PBE gives NbLi₄O₄ (I4/m) a formation energy of -2.20 eV per atom.
r2SCAN predicts that an atomically thin sheet of GeTaVS₆ (remark: doubtful: it includes the strain energy of another functional's geometry) has a formation energy of -0.76 eV per atom.
r²SCAN+rVV10 gives Ba2Cu2CS (P-6m2) a density of states within about 0.2 eV of the Fermi level of 0.194 states/eV per atom.
r2SCAN predicts that FeMgBO₄ (Pnma) has a magnetic moment of 0.00 μB per atom.
PBEsol gives Al₂GaLuO₆ (R3) an electron effective mass of 0.36 electron masses.
MEAM (force field) gives Ni₂FeMn (Pmmm) (-3.6% equibiaxial strain in (001)) a volume of 11.2 Å³ per atom.
In the lab, unstrained KSbS2 (C2/c) shows a band gap of 1.67 eV (polycrystal, 300 K, database entry flagged as not calculated). PBE gives KSbS2 (C2/c) (+1.12% shear strain between [001] and [010]) a calculated band gap of 1.56 eV.
r2SCAN predicts that Sc₂CO (R-3m) has a density of states within about 0.2 eV of the Fermi level of 0.032 states/eV per atom.
r2SCAN gives MoW (Pmm2) (-1.2% uniaxial deformation along [010]) a calculated band gap of 0.00 eV.
rev-vdW-DF2 gives W2SSeTe2 (P3m1) (+1.5% biaxial strain in the (0001) plane) a volume of 22.7 Å³ per atom.
PBEsol predicts that tetragonal NaNbO3 (P4/mbm) (remark: doubtful) has a lowest optical phonon at the zone centre (negative if imaginary) of -155.9 cm⁻¹.
AM05 gives CdMg₃O₄ (Pm-3m) (-1.5% equibiaxial strain in (111)) an electron effective mass of 0.26 electron masses.
r2SCAN predicts that ZnMg₂O₃ (P-3m1) (-1.6% uniaxial deformation along [0001]) has a lowest optical phonon at the zone centre (negative if imaginary) of 149.4 cm⁻¹, a mean electronic relative permittivity of 3.447, a long-wavelength refractive index (mean over directions) of 1.857 and a birefringence (extraordinary less ordinary index) of -0.028.
When FeNi3 (Pm-3m) at ambient pressure is measured, the ordered moment is 2.97 μB (for Fe, neutron diffraction). r2SCAN gives FeNi₃ (R-3m) (at 9 GPa) a density of states within about 0.2 eV of the Fermi level of 0.885 states/eV per atom, a mean Fermi velocity of 3.568 10⁵ m/s, a spin polarisation near the Fermi level of -69.31 % and a largest spin moment on one atom of 2.730 μB.
r²SCAN+D3(BJ)-ATM gives Zn₃MgO₄ (P3m1) (remark: without LO-TO splitting) a highest zone-center phonon of 608 cm⁻¹.
rev-vdW-DF2 predicts that MoWSeTe₃ (P3m1) (-0.5% equibiaxial strain in (0001)) has a volume of 23.9 Å³ per atom.
PET-MAD-S 1.6 (machine-learned potential) gives antifluorite Li₂O (+1% equibiaxial strain in (111)) an energy relative to the unstrained cell of 1.027 meV/atom and a mean in-plane stress, positive in tension of 2.073 GPa.
When AlCu3 (phase not stated) is measured, the formation enthalpy is -16.8 kcal/mol (298 K). PBE predicts that AlCu₃ (P-3m1) has a formation energy of -0.05 eV per atom.
PET-OMat-S (machine-learned potential) gives AlCuAgPt (Pmmm) (+3.6% uniaxial deformation along [001]) a volume of 14.9 Å³ per atom.
GFN1-xTB (tight binding) predicts that Ge₃C (P6₃mc) (remark: without LO-TO splitting) has a highest zone-center phonon of 521 cm⁻¹.
r2SCAN gives AgYOTe (R3m) (remark: doubtful) a density of states within about 0.2 eV of the Fermi level of 0.174 states/eV per atom.
PBE predicts that AlGaPSb (R3m) (-1% equibiaxial strain in (0001)) has a volume of 24.7 Å³ per atom.
In experiments on CuTi (P4/mmm), the volume is 14.08 Å³/atom (diffraction). rVV10 predicts that CuTi (P6₃/mmc) has a volume of 16.5 Å³ per atom.
MACE-MPA-0 (machine-learned potential) predicts that CdMg₄Se₅ (R3m) has a formation energy of -1.13 eV per atom.